Simulation summary

compound & symmetry & theory & result & experiment \\
\hline
LiMnPO4 (LMP) & Pnma, orthorhombic & r2SCAN meta-GGA & volume 10.7 Å³/atom & volume 10.81 Å³/atom (diffraction) \\
BaPa2O6 & P6_3/mcm, hexagonal & r²SCANh & theoretical band gap 4.59 eV & - \\